Relaxed structures from a DFT study of interstitial Ag in GeSe2 (I-42d)

They can include metastable forms and reference structures, such as a clean host or a free molecule. Learned potentials proposed many of the starting structures, and made any amorphous part.

A periodic cell (AgGe32Se64, charge -2, net moment 1 μB), relaxed in r2SCAN+rVV10:
97
Lattice="0 -11.5864 -9.6418 -11.5864 0 -9.6418 11.5864 0 -9.6418" pbc="T T T"
Se -1.428 -10.183 -25.083
Ge -2.931 -8.71 -24.013
Se 1.455 -10.077 -22.915
Se -4.388 -10.131 -22.787
Se -1.492 -7.241 -22.839
Ge 2.946 -11.497 -21.74
Ge -8.7 -11.555 -21.624
Ge -2.922 -11.582 -21.629
Ge 2.875 -5.765 -21.644
Se -1.482 -10.098 -20.478
Se 4.38 -10.114 -20.479
Se -1.467 -4.342 -20.487
Se -7.26 -10.127 -20.41
Se -4.293 -7.247 -20.405
Se 1.436 -7.208 -20.446
Ge 0.017 -11.516 -19.303
Ge 11.538 -11.544 -19.275
Ge -0.029 -5.759 -19.262
Ge 5.839 -11.563 -19.226
Se 7.348 -10.016 -18.155
Se -7.232 -7.357 -18.248
Se 1.468 -10.073 -18.106
Se -1.481 -1.437 -18.089
Se -4.374 -10.152 -18.02
Se -10.239 -10.139 -17.983
Se -1.432 -7.226 -18.041
Se 4.399 -7.233 -18.034
Se -4.438 -4.387 -18.01
Se 1.41 -4.327 -18.038
Ge 0.025 -8.672 -16.852
Ge 5.861 -8.698 -16.862
Ge 11.33 -8.735 -16.911
Ge -0.038 -2.859 -16.865
Ge -5.788 -8.669 -16.846
Ge 5.794 -2.885 -16.823
Se 4.374 -10.164 -15.719
Se -1.449 -10.102 -15.669
Se -7.343 -10.041 -15.708
Se -1.5 -4.284 -15.663
Se 4.295 -4.33 -15.671
Se -4.399 -1.416 -15.709
Se 1.485 -7.261 -15.642
Se -10.428 -7.197 -15.584
Se -4.364 -7.224 -15.636
Se 1.426 -1.452 -15.646
Se 7.186 -7.262 -15.528
Se -7.099 -4.258 -15.396
Ge 2.957 -8.715 -14.467
Ge -8.793 -8.589 -14.514
Ge -2.969 -2.861 -14.456
Ge -2.886 -8.667 -14.428
Ge 2.869 -2.905 -14.432
Ge -8.696 -2.823 -14.329
Se -4.326 -10.137 -13.27
Se -7.316 -7.18 -13.302
Se 4.333 -7.209 -13.294
Se -4.333 -4.361 -13.259
Se 4.336 -1.402 -13.313
Se 1.491 -10.13 -13.25
Se -1.449 -7.22 -13.233
Se -10.148 -4.306 -13.187
Se 1.435 -4.308 -13.183
Se 7.255 -4.346 -13.243
Se -1.514 -1.448 -13.229
Se -7.225 -1.441 -13.099
Ge 2.803 -5.886 -12.012
Ge 8.639 -5.775 -12.043
Ge -2.828 -5.721 -11.984
Se 4.405 -4.399 -11.018
Se 1.391 -1.312 -11.013
Se -1.497 -10.167 -10.89
Se -4.395 -7.189 -10.939
Se 7.205 -1.432 -10.892
Se 1.403 -7.212 -10.757
Se -7.261 -4.343 -10.79
Se -10.147 -1.401 -10.784
Se -1.442 -4.368 -10.73
Se -4.329 -1.442 -10.749
Ge 5.78 -5.779 -9.709
Ge -5.771 -5.787 -9.622
Ge -5.821 -0.011 -9.584
Ge -0.035 -5.742 -9.153
Se 1.934 -3.78 -8.848
Se -1.759 -7.653 -8.628
Se 4.268 -1.52 -8.56
Se -4.356 -4.34 -8.403
Se -7.26 -1.466 -8.41
Se -1.262 -1.428 -8.388
Ge 0.342 -2.908 -7.375
Ag 2.798 -5.656 -7.298
Ge 5.72 -2.852 -7.256
Se -1.079 -4.605 -6.62
Se -4.344 -1.526 -5.965
Se 1.433 -1.416 -5.849
Ge -2.701 -3.115 -5.017
Se -1.434 -1.453 -3.698
Ge -2.873 -0.08 -2.486

A periodic cell (AgGe32Se64, charge -2, net moment 1 μB), relaxed in r2SCAN+rVV10:
97
Lattice="0 -11.5864 -9.6418 -11.5864 0 -9.6418 11.5864 0 -9.6418" pbc="T T T"
Se -1.465 -10.021 -25.404
Ge 2.82 -8.759 -24.123
Se -4.334 -10.09 -22.955
Se 1.446 -10.191 -22.861
Se -1.461 -7.209 -22.898
Ge -2.875 -11.551 -21.805
Ge -8.688 -11.578 -21.68
Se -1.462 -10.128 -20.579
Se 4.491 -10.011 -20.585
Se -4.332 -7.209 -20.474
Se 1.444 -7.234 -20.52
Se -1.434 -4.344 -20.479
Se -7.269 -10.122 -20.447
Ge 5.717 -6.014 -19.354
Ge -5.777 -11.546 -19.287
Ge 5.813 -11.48 -19.293
Ge 0.021 -5.793 -19.293
Se 1.416 -10.144 -18.198
Se -10.195 -10.06 -18.098
Se -4.335 -10.127 -18.065
Se -7.225 -7.238 -18.093
Se -1.413 -7.24 -18.089
Se -4.383 -4.293 -18.107
Se 1.446 -4.329 -18.088
Se -1.433 -1.42 -18.068
Se 7.236 -10.14 -17.961
Se 4.27 -7.201 -17.901
Ge -5.784 -8.665 -16.855
Ge 0.025 -8.715 -16.905
Ge 0.001 -2.886 -16.869
Ge 5.756 -8.689 -16.824
Se -7.242 -10.134 -15.697
Se -1.473 -10.043 -15.654
Se -10.139 -7.252 -15.694
Se 1.451 -7.274 -15.68
Se -4.366 -7.201 -15.656
Se 7.205 -7.212 -15.651
Se -1.428 -4.33 -15.661
Se 4.364 -4.31 -15.701
Se -4.301 -1.458 -15.719
Se 1.479 -1.432 -15.712
Se 4.326 -10.163 -15.638
Se -7.182 -4.265 -15.633
Ge 2.892 -8.704 -14.456
Ge 8.69 -8.628 -14.493
Ge 2.963 -2.828 -14.485
Ge -2.832 -8.542 -14.402
Ge -2.955 -2.963 -14.436
Se -4.29 -10.118 -13.352
Se -7.31 -7.258 -13.362
Se 1.543 -4.375 -13.409
Se -1.473 -1.401 -13.398
Se 4.371 -7.263 -13.297
Se -10.132 -4.334 -13.279
Se 1.452 -10.11 -13.208
Se 7.269 -4.275 -13.209
Se -7.25 -1.471 -13.186
Se 4.318 -1.395 -13.206
Se -1.48 -7.148 -13.15
Se -4.273 -4.364 -13.146
Ge -2.882 -11.536 -12.082
Ge -8.699 -5.802 -12.102
Ge 2.946 -5.787 -12.113
Ge 8.689 -5.764 -12.046
Ge 2.864 -0.002 -11.854
Ge -2.854 -5.776 -11.577
Se -4.465 -1.383 -11.066
Se -4.733 -7.525 -11.028
Se -0.811 -3.945 -10.965
Se -1.449 -10.099 -10.856
Se 1.468 -7.161 -10.915
Se 4.391 -4.336 -10.923
Se 1.242 -1.577 -10.852
Se -7.268 -4.429 -10.814
Se -10.138 -1.41 -10.815
Se 7.266 -1.355 -10.835
Ge 5.785 -5.768 -9.653
Ge -0.015 -11.545 -9.645
Ge 0.235 -5.577 -9.62
Ag -2.749 -2.853 -9.622
Ge -0.118 -0.027 -9.644
Se -1.403 -7.075 -8.65
Se -7.145 -1.527 -8.511
Se 4.336 -1.386 -8.52
Se -4.346 -4.574 -8.411
Se 1.744 -4.614 -8.128
Se -1.603 -1.02 -8.121
Ge 0.086 -2.887 -7.4
Ge -0.062 -8.543 -7.34
Ge -5.715 -2.965 -7.273
Ge 5.769 -2.819 -7.269
Se -1.395 -4.304 -6.029
Se -4.33 -1.501 -6.037
Se 1.458 -1.434 -5.998
Ge -2.825 -2.912 -4.829
Ge 2.883 -2.853 -4.826
Se -1.435 -1.404 -3.629

A periodic cell (AgGe32Se64, charge -2, net moment 1 μB), relaxed in r2SCAN+rVV10:
97
Lattice="0 -11.5864 -9.6418 -11.5864 0 -9.6418 11.5864 0 -9.6418" pbc="T T T"
Se -1.491 -10.094 -25.326
Se -4.358 -10.151 -22.883
Se 1.49 -10.152 -22.919
Se -1.507 -7.204 -22.9
Ge 2.86 -5.908 -21.756
Ge 2.852 -11.566 -21.664
Ge -8.586 -11.506 -21.656
Se -1.4 -10.226 -20.647
Se -4.4 -7.177 -20.595
Se 4.337 -10.15 -20.463
Se 1.377 -7.244 -20.501
Se -7.171 -10.192 -20.38
Se -1.444 -4.354 -20.444
Ge -11.525 -11.565 -19.284
Ge 5.732 -5.806 -19.304
Ge -5.819 -5.843 -19.247
Ge -0.012 -5.817 -19.138
Se -3.885 -9.735 -18.356
Se -10.157 -9.945 -18.175
Se -1.617 -7.446 -18.222
Se 1.605 -4.182 -18.211
Se 4.289 -7.251 -18.095
Se -4.364 -4.377 -18.078
Se 1.349 -10.161 -18.046
Se 7.179 -10.138 -18.026
Se -1.324 -1.385 -17.985
Se -7.108 -7.331 -17.947
Ge -5.438 -8.75 -16.943
Ge -0.146 -8.73 -16.887
Ge 5.731 -8.667 -16.857
Ge 5.57 -2.974 -16.885
Ge -5.796 -2.932 -16.863
Ge 0.123 -2.92 -16.89
Ge 11.516 -8.579 -16.828
Se -1.389 -4.376 -15.772
Se 4.268 -10.095 -15.665
Se 1.34 -7.247 -15.749
Se -7.274 -4.342 -15.668
Se -4.306 -1.509 -15.698
Se -6.665 -10.313 -15.634
Se 7.19 -7.248 -15.643
Se -10.316 -7.149 -15.597
Se -1.409 -10.158 -15.487
Se -4.317 -7.235 -15.489
Se 4.335 -4.416 -15.456
Se 1.336 -1.49 -15.397
Ge -8.623 -8.779 -14.714
Ge 2.79 -8.655 -14.487
Ge -2.836 -2.951 -14.515
Ge -2.863 -8.682 -14.35
Ge 8.647 -8.686 -14.433
Ge 2.91 -2.934 -14.32
Se 1.456 -10.168 -13.266
Se -7.286 -7.286 -13.341
Se 4.254 -7.253 -13.254
Se -4.31 -4.367 -13.316
Se 7.205 -4.297 -13.281
Se -7.248 -1.461 -13.254
Se -1.465 -1.442 -13.335
Se -10.142 -4.346 -13.244
Se -4.315 -10.11 -13.115
Se -1.427 -7.238 -13.133
Se 1.42 -4.342 -13.14
Se 4.335 -1.459 -13.15
Ge 8.679 -5.707 -12.052
Ge -2.968 -0.097 -12.05
Ge -2.915 -5.779 -12.022
Ge 2.862 -5.817 -11.988
Ge 8.695 -0.019 -11.989
Se -7.265 -4.428 -10.962
Se -10.135 -1.384 -10.926
Se -1.449 -10.158 -10.794
Se -4.376 -7.228 -10.85
Se 1.416 -7.223 -10.766
Se 4.295 -4.387 -10.765
Se -1.517 -4.31 -10.801
Se -4.377 -1.454 -10.821
Se 1.474 -1.461 -10.776
Se 7.255 -1.45 -10.768
Ge -0.039 -0.023 -9.658
Ge -0.064 -5.761 -9.619
Ge 5.768 -0.006 -9.61
Ge -5.678 -0.017 -9.237
Se -7.55 -1.964 -8.695
Se -1.527 -7.241 -8.496
Se -4.471 -4.391 -8.375
Se 1.371 -4.313 -8.415
Se 4.346 -1.461 -8.393
Se -1.512 -1.418 -8.429
Ge -0.059 -2.85 -7.222
Ag -8.547 -0.021 -7.25
Se -4.512 -1.436 -6.158
Se -1.534 -4.279 -6.047
Se 1.428 -1.45 -6.013
Ge -3.031 -2.83 -4.905
Ge 2.877 -2.895 -4.801
Se -1.544 -1.454 -3.663

A periodic cell (AgGe16Se32, charge +1), relaxed in HSE06:
49
Lattice="-11.5864 0 0 0 -11.5864 0 -5.7932 -5.7932 9.6418" pbc="T T T"
Se -1.419 -7.406 0.937
Se -4.403 -4.159 0.945
Se -10.177 -10.188 1.205
Se -4.351 -10.095 1.195
Se -7.206 -7.167 1.192
Se -10.203 -4.404 1.195
Se -1.462 -1.474 1.193
Se -7.224 -1.387 1.207
Ge -11.596 -8.71 2.37
Ge -5.821 -8.674 2.366
Ag -2.896 -5.774 2.368
Ge -11.576 -2.883 2.372
Ge -5.811 -2.86 2.383
Se -10.097 -13.055 3.537
Se -7.297 -10.08 3.542
Se -10.183 -7.234 3.54
Se -4.292 -13.078 3.564
Se -13.106 -10.08 3.558
Se -7.218 -4.33 3.566
Se -4.512 -7.272 3.803
Se -12.87 -4.283 3.819
Ge -8.744 -8.665 4.764
Ge -8.663 -2.888 4.77
Ge -14.502 -14.477 4.87
Ge -14.488 -8.68 4.858
Se -10.158 -10.137 5.95
Se -13.054 -13.015 6.013
Se -7.242 -13.006 5.954
Se -4.344 -10.145 6.003
Se -13.057 -7.227 6.034
Se -7.31 -7.249 5.986
Se -4.343 -4.363 6.031
Se -10.098 -4.306 5.993
Ge -8.703 -11.572 7.13
Ge -14.487 -11.57 7.198
Ge -8.705 -5.781 7.192
Ge -14.492 -5.791 7.256
Se -7.221 -15.98 8.388
Se -13.054 -15.917 8.428
Se -15.919 -13.003 8.394
Se -10.134 -13.001 8.362
Se -13.052 -10.129 8.389
Se -7.269 -10.141 8.357
Se -15.924 -7.244 8.441
Se -10.163 -7.172 8.412
Ge -11.596 -11.576 9.536
Ge -5.813 -11.57 9.534
Ge -11.59 -17.327 9.63
Ge -5.813 -5.829 9.623

A periodic cell (AgGe16Se32, net moment 1 μB), relaxed in HSE06:
49
Lattice="-11.5864 0 0 0 -11.5864 0 -5.7932 -5.7932 9.6418" pbc="T T T"
Ge -5.805 -0.05 0.014
Ge -11.583 -5.811 0.165
Se -9.973 -3.93 0.942
Se -7.23 -7.418 0.992
Se -1.624 -7.476 1.121
Se -4.369 -10.169 1.202
Se -10.172 -10.128 1.226
Se -4.432 -4.439 1.23
Se -7.273 -1.513 1.176
Se -1.377 -1.406 1.229
Ge -11.732 -8.754 2.363
Ge -5.804 -8.731 2.402
Ag -8.732 -5.727 2.375
Ge -5.802 -2.901 2.389
Ge -11.458 -2.821 2.381
Se -4.281 -13.077 3.506
Se -12.939 -4.323 3.476
Se -7.327 -10.118 3.553
Se -4.412 -7.287 3.631
Se -10.117 -13.012 3.737
Se -13.064 -10.176 3.693
Se -10.341 -7.322 3.734
Se -7.094 -4.266 3.869
Ge -14.398 -2.914 4.709
Ge -8.733 -8.711 4.83
Ge -2.956 -8.733 4.826
Ge -8.707 -14.449 4.946
Se -13.028 -13.027 5.931
Se -4.257 -4.327 5.927
Se -10.121 -10.175 6.035
Se -4.381 -10.16 6.042
Se -13.093 -7.277 5.998
Se -7.287 -7.252 5.982
Se -7.236 -13.039 6.117
Se -10.14 -4.382 6.053
Ge -14.535 -11.668 7.176
Ge -14.477 -5.783 7.179
Ge -8.706 -5.84 7.247
Ge -8.642 -11.538 7.284
Se -13.061 -10.206 8.341
Se -13.016 -15.996 8.42
Se -7.276 -15.96 8.408
Se -15.946 -13.033 8.421
Se -10.117 -13.005 8.41
Se -15.971 -7.167 8.354
Se -7.227 -10.144 8.492
Se -10.129 -7.27 8.473
Ge -5.791 -17.342 9.623
Ge -11.619 -11.607 9.559

A periodic cell (AgGe16Se32, charge -1), relaxed in HSE06:
49
Lattice="-11.5864 0 0 0 -11.5864 0 -5.7932 -5.7932 9.6418" pbc="T T T"
Ge -5.787 -5.728 0.232
Ge -11.579 -11.64 0.401
Se -9.931 -9.775 1.011
Se -7.366 -7.506 1.001
Se -4.013 -4.021 1.019
Se -1.853 -1.922 1.035
Se -10.26 -4.346 1.142
Se -7.129 -1.504 1.129
Se -4.433 -10.308 1.376
Se -1.356 -7.094 1.361
Ge -11.832 -3.011 2.333
Ge -5.585 -2.853 2.322
Ge -5.918 -8.714 2.386
Ge -11.416 -8.642 2.381
Se -10.235 -13.123 3.361
Se -12.968 -10.108 3.44
Se -7.153 -4.332 3.355
Se -4.35 -7.287 3.464
Se -7.233 -10.143 3.717
Se -10.155 -7.195 3.744
Se -4.382 -13.049 3.79
Se -12.988 -4.413 3.838
Ge -8.681 -2.92 4.53
Ge -2.87 -8.71 4.684
Ge -8.693 -8.677 4.843
Ge -14.486 -14.521 4.887
Se -7.314 -13.034 5.774
Se -4.289 -10.148 5.902
Se -13.079 -7.277 5.932
Se -10.021 -4.344 5.863
Se -13.053 -13.042 6.045
Se -10.157 -10.119 6.004
Se -7.21 -7.281 6.025
Se -4.333 -4.378 6.08
Ge -8.758 -11.685 7.078
Ge -8.582 -5.716 7.145
Ge -14.451 -11.532 7.207
Ge -14.528 -5.899 7.249
Se -13.003 -15.996 8.306
Se -6.99 -16.024 8.302
Se -15.947 -13.009 8.303
Se -10.349 -12.966 8.252
Se -7.284 -10.275 8.267
Se -10.072 -7.139 8.309
Se -13.074 -10.159 8.506
Se -15.889 -7.21 8.6
Ge -5.796 -11.602 9.528
Ge -11.581 -5.81 9.546
Ag -8.686 -14.498 9.557

A periodic cell (AgGe16Se32, charge -2, net moment 1 μB), relaxed in HSE06:
49
Lattice="-11.5864 0 0 0 -11.5864 0 -5.7932 -5.7932 9.6418" pbc="T T T"
Ge -11.562 -11.61 0.113
Ge -5.862 -5.697 0.59
Se -7.597 -7.683 1.033
Se -1.338 -7.316 1.028
Se -3.991 -3.72 0.988
Se -4.454 -10.107 1.175
Se -10.075 -10.048 1.157
Se -10.192 -4.397 1.239
Se -1.482 -1.506 1.216
Se -7.105 -1.369 1.24
Ge -6.064 -8.786 2.32
Ge -11.52 -8.671 2.412
Ag -2.885 -5.595 2.436
Ge -11.621 -2.915 2.45
Ge -5.491 -2.68 2.419
Se -7.054 -4.245 3.387
Se -10.033 -13.069 3.472
Se -13.098 -10.081 3.453
Se -4.557 -7.334 3.592
Se -7.21 -10.194 3.848
Se -10.182 -7.283 3.756
Se -4.332 -12.903 3.916
Se -12.884 -4.158 3.999
Ge -2.953 -8.692 4.742
Ge -8.533 -2.877 4.68
Ge -8.709 -8.737 4.934
Ge -14.506 -14.338 5.267
Se -13.125 -7.246 5.927
Se -4.525 -4.638 5.943
Se -9.979 -4.285 5.903
Se -7.284 -13.001 6.022
Se -12.817 -12.679 6.039
Se -7.238 -7.208 6.019
Se -10.188 -10.134 6.133
Se -4.25 -10.108 6.08
Ge -14.62 -5.898 7.189
Ge -8.633 -5.724 7.198
Ge -8.813 -11.665 7.321
Ge -14.25 -11.388 7.326
Se -13.122 -15.99 8.255
Se -15.805 -12.942 8.301
Se -7.2 -10.203 8.314
Se -10.199 -7.115 8.261
Se -7.236 -15.974 8.537
Se -15.885 -7.288 8.622
Se -10.168 -12.901 8.707
Se -13.028 -10.032 8.727
Ge -11.624 -17.307 9.539
Ge -17.302 -11.576 9.518

A periodic cell (AgGe16Se32, net moment 1 μB), relaxed in HSE06 with forces of up to 0.13 eV/Å left:
49
Lattice="-11.5864 0 0 0 -11.5864 0 -5.7932 -5.7932 9.6418" pbc="T T T"
Ge -11.598 -5.769 0.13
Se -1.634 -7.648 0.913
Se -4.409 -4.183 0.983
Se -9.995 -4.105 1.094
Se -10.225 -10.191 1.195
Se -4.358 -10.073 1.154
Se -7.202 -7.17 1.197
Se -1.425 -1.462 1.215
Se -7.243 -1.43 1.181
Ge -11.731 -8.77 2.346
Ag -2.829 -5.824 2.34
Ge -5.822 -8.681 2.37
Ge -5.817 -2.859 2.398
Ge -11.447 -2.819 2.355
Se -4.267 -13.057 3.518
Se -7.311 -10.104 3.509
Se -10.251 -7.274 3.453
Se -7.201 -4.297 3.64
Se -10.123 -12.962 3.674
Se -13.078 -10.171 3.695
Se -12.822 -4.257 3.732
Se -4.502 -7.301 3.81
Ge -8.788 -8.673 4.694
Ge -14.458 -14.469 4.804
Ge -8.671 -14.433 4.812
Ge -14.497 -8.725 4.88
Se -10.146 -10.146 5.939
Se -7.358 -7.237 5.894
Se -13.055 -13.005 5.984
Se -7.239 -13.011 6.025
Se -13.06 -7.228 6.009
Se -10.11 -4.301 6.001
Se -4.307 -4.34 5.972
Se -4.348 -10.149 6.067
Ge -14.527 -11.634 7.245
Ge -8.652 -11.502 7.181
Ge -14.485 -5.775 7.219
Ge -8.725 -5.806 7.167
Se -7.209 -16.011 8.317
Se -10.127 -12.961 8.347
Se -13.055 -15.922 8.425
Se -13.053 -10.151 8.359
Se -7.236 -10.115 8.406
Se -15.923 -7.229 8.382
Se -10.161 -7.197 8.415
Se -15.939 -13.013 8.466
Ge -11.603 -11.573 9.539
Ge -11.598 -17.347 9.628
Ge -5.815 -5.839 9.592

A periodic cell (AgGe16Se32, charge +1), relaxed in DD-RSH-CAM:
49
Lattice="-11.5864 0 0 0 -11.5864 0 -5.7932 -5.7932 9.6418" pbc="T T T"
Se -1.411 -7.412 0.928
Se -4.421 -4.152 0.941
Se -10.186 -10.192 1.206
Se -4.357 -10.098 1.197
Se -7.202 -7.166 1.192
Se -10.212 -4.403 1.193
Se -1.451 -1.472 1.194
Se -7.214 -1.384 1.204
Ge -11.598 -8.712 2.368
Ge -5.821 -8.673 2.366
Ag -2.9 -5.774 2.369
Ge -11.571 -2.879 2.377
Ge -5.814 -2.857 2.388
Se -10.094 -13.052 3.54
Se -7.298 -10.071 3.541
Se -10.182 -7.242 3.535
Se -4.293 -13.08 3.567
Se -13.103 -10.084 3.555
Se -7.217 -4.332 3.564
Se -4.518 -7.285 3.812
Se -12.862 -4.273 3.825
Ge -8.745 -8.663 4.765
Ge -8.661 -2.891 4.763
Ge -14.5 -14.475 4.87
Ge -14.484 -8.686 4.854
Se -7.252 -13.005 5.95
Se -10.156 -10.138 5.945
Se -13.06 -13.017 6.016
Se -4.336 -10.143 6.006
Se -13.074 -7.227 6.039
Se -7.317 -7.249 5.989
Se -4.331 -4.365 6.03
Se -10.092 -4.303 5.993
Ge -8.703 -11.57 7.128
Ge -14.485 -11.568 7.202
Ge -8.706 -5.78 7.192
Ge -14.493 -5.788 7.27
Se -7.22 -15.986 8.385
Se -13.054 -15.913 8.434
Se -15.917 -12.998 8.392
Se -10.132 -12.996 8.36
Se -13.051 -10.13 8.39
Se -7.27 -10.145 8.357
Se -15.923 -7.25 8.443
Se -10.162 -7.169 8.41
Ge -11.598 -11.578 9.533
Ge -5.813 -11.572 9.531
Ge -11.587 -17.325 9.625
Ge -5.81 -5.83 9.616

A periodic cell (AgGe16Se32, net moment 1 μB), relaxed in DD-RSH-CAM:
49
Lattice="-11.5864 0 0 0 -11.5864 0 -5.7932 -5.7932 9.6418" pbc="T T T"
Ge -5.803 -0.049 0.001
Ge -11.593 -5.813 0.171
Se -10.002 -3.914 0.931
Se -7.205 -7.425 0.988
Se -1.628 -7.493 1.121
Se -4.381 -10.185 1.209
Se -10.187 -10.13 1.223
Se -4.44 -4.434 1.227
Se -7.252 -1.503 1.178
Se -1.371 -1.395 1.23
Ge -11.745 -8.766 2.369
Ge -5.801 -8.736 2.407
Ag -8.742 -5.726 2.375
Ge -5.788 -2.891 2.395
Ge -11.461 -2.813 2.384
Se -4.27 -13.07 3.509
Se -12.935 -4.32 3.477
Se -7.326 -10.122 3.552
Se -4.41 -7.291 3.629
Se -10.116 -13.001 3.733
Se -13.073 -10.19 3.695
Se -10.359 -7.343 3.742
Se -7.082 -4.247 3.868
Ge -14.395 -2.915 4.705
Ge -8.738 -8.718 4.823
Ge -2.954 -8.735 4.821
Ge -8.702 -14.438 4.933
Se -13.043 -13.03 5.941
Se -4.246 -4.328 5.925
Se -10.109 -10.182 6.037
Se -4.369 -10.159 6.044
Se -13.105 -7.276 5.999
Se -7.306 -7.254 5.98
Se -10.122 -4.377 6.042
Se -7.244 -13.035 6.116
Ge -14.535 -11.663 7.189
Ge -14.479 -5.782 7.184
Ge -8.705 -5.835 7.249
Ge -8.639 -11.54 7.293
Se -13.018 -15.995 8.422
Se -7.273 -15.957 8.401
Se -15.946 -13.027 8.432
Se -10.11 -13.011 8.412
Se -13.059 -10.204 8.353
Se -15.969 -7.17 8.351
Se -7.224 -10.145 8.495
Se -10.13 -7.268 8.466
Ge -5.791 -17.343 9.611
Ge -11.611 -11.611 9.552

A periodic cell (AgGe16Se32, charge -1), relaxed in DD-RSH-CAM:
49
Lattice="-11.5864 0 0 0 -11.5864 0 -5.7932 -5.7932 9.6418" pbc="T T T"
Ge -5.794 -5.723 0.226
Ge -11.572 -11.644 0.401
Se -9.934 -9.773 1.013
Se -7.358 -7.505 1.005
Se -4.025 -4.028 1.02
Se -1.848 -1.924 1.035
Se -10.262 -4.34 1.141
Se -7.126 -1.511 1.125
Se -4.455 -10.319 1.38
Se -1.337 -7.083 1.364
Ge -11.831 -3.009 2.333
Ge -5.588 -2.856 2.324
Ge -5.92 -8.717 2.393
Ge -11.412 -8.639 2.384
Se -10.235 -13.126 3.364
Se -12.966 -10.105 3.434
Se -7.154 -4.33 3.358
Se -4.351 -7.29 3.461
Se -7.237 -10.144 3.716
Se -10.151 -7.194 3.745
Se -4.382 -13.054 3.788
Se -12.987 -4.41 3.834
Ge -8.681 -2.92 4.53
Ge -2.869 -8.71 4.677
Ge -8.693 -8.677 4.839
Ge -14.485 -2.935 4.881
Se -7.326 -13.031 5.778
Se -4.277 -10.148 5.901
Se -13.092 -7.276 5.932
Se -10.013 -4.345 5.866
Se -13.061 -13.044 6.044
Se -10.152 -10.115 6.001
Se -7.217 -7.285 6.027
Se -4.325 -4.375 6.079
Ge -8.759 -11.676 7.081
Ge -8.581 -5.721 7.148
Ge -14.451 -11.534 7.209
Ge -14.528 -5.894 7.253
Se -10.357 -12.949 8.247
Se -13.003 -15.998 8.309
Se -6.982 -16.043 8.298
Se -15.947 -13.006 8.304
Se -7.284 -10.272 8.27
Se -10.071 -7.142 8.31
Se -13.081 -10.155 8.505
Se -15.882 -7.211 8.601
Ge -5.79 -11.595 9.526
Ge -11.586 -5.818 9.541
Ag -8.687 -14.5 9.561

A periodic cell (AgGe16Se32, charge -2, net moment 1 μB), relaxed in DD-RSH-CAM:
49
Lattice="-11.5864 0 0 0 -11.5864 0 -5.7932 -5.7932 9.6418" pbc="T T T"
Ge -11.562 -11.61 0.11
Ge -5.867 -5.694 0.593
Se -7.594 -7.685 1.041
Se -1.321 -7.323 1.024
Se -4.003 -3.715 0.99
Se -4.461 -10.109 1.175
Se -10.075 -10.048 1.159
Se -10.198 -4.395 1.241
Se -1.48 -1.51 1.213
Se -7.103 -1.36 1.239
Ge -6.067 -8.796 2.328
Ge -11.515 -8.675 2.418
Ag -2.884 -5.598 2.439
Ge -5.497 -2.674 2.42
Ge -11.618 -2.907 2.453
Se -13.099 -10.089 3.447
Se -7.057 -4.239 3.387
Se -10.026 -13.063 3.469
Se -4.566 -7.345 3.598
Se -7.221 -10.206 3.846
Se -10.179 -7.285 3.759
Se -4.334 -12.902 3.917
Se -12.879 -4.146 4.005
Ge -2.951 -8.697 4.735
Ge -8.535 -2.875 4.681
Ge -8.709 -8.741 4.936
Ge -14.505 -14.333 5.264
Se -13.132 -7.248 5.923
Se -4.519 -4.636 5.93
Se -9.976 -4.288 5.901
Se -7.286 -13.005 6.029
Se -12.82 -12.673 6.037
Se -7.244 -7.208 6.022
Se -10.19 -10.134 6.138
Se -4.241 -10.11 6.08
Ge -14.623 -5.898 7.186
Ge -8.631 -5.721 7.202
Ge -8.813 -11.663 7.323
Ge -14.249 -11.388 7.331
Se -13.122 -15.991 8.248
Se -15.802 -12.946 8.298
Se -7.197 -10.206 8.316
Se -10.199 -7.118 8.254
Se -7.232 -15.97 8.534
Se -15.887 -7.289 8.615
Se -10.167 -12.892 8.715
Se -13.024 -10.03 8.727
Ge -11.622 -17.308 9.529
Ge -17.296 -11.578 9.515

A periodic cell (AgGe16Se32, net moment 1 μB), relaxed in DD-RSH-CAM:
49
Lattice="-11.5864 0 0 0 -11.5864 0 -5.7932 -5.7932 9.6418" pbc="T T T"
Ge -11.59 -5.767 0.149
Se -1.619 -7.667 0.904
Se -4.429 -4.175 0.983
Se -9.99 -4.087 1.089
Se -10.231 -10.2 1.199
Se -4.36 -10.072 1.151
Se -7.202 -7.169 1.195
Se -1.418 -1.455 1.208
Se -7.243 -1.422 1.176
Ge -11.729 -8.777 2.349
Ag -2.83 -5.832 2.342
Ge -5.826 -8.684 2.364
Ge -11.444 -2.81 2.353
Ge -5.822 -2.849 2.397
Se -4.27 -13.058 3.521
Se -7.315 -10.1 3.506
Se -10.254 -7.278 3.455
Se -7.202 -4.292 3.634
Se -10.117 -12.968 3.676
Se -13.078 -10.177 3.695
Se -12.811 -4.243 3.733
Se -4.512 -7.325 3.817
Ge -8.79 -8.674 4.694
Ge -14.45 -14.462 4.799
Ge -8.665 -14.433 4.814
Ge -14.499 -8.736 4.881
Se -10.139 -10.145 5.946
Se -7.362 -7.238 5.893
Se -13.063 -13.003 5.996
Se -7.241 -13.012 6.032
Se -13.077 -7.226 6.005
Se -10.106 -4.298 5.997
Se -4.298 -4.336 5.96
Se -4.359 -10.148 6.066
Ge -14.534 -11.626 7.245
Ge -8.651 -11.506 7.188
Ge -14.488 -5.77 7.219
Ge -8.725 -5.804 7.163
Se -7.21 -16.016 8.314
Se -13.054 -15.925 8.425
Se -10.126 -12.964 8.352
Se -13.055 -10.157 8.362
Se -7.226 -10.128 8.41
Se -15.921 -7.232 8.375
Se -10.159 -7.192 8.412
Se -15.938 -13.002 8.474
Ge -11.603 -11.573 9.538
Ge -11.596 -17.345 9.626
Ge -5.81 -5.84 9.583
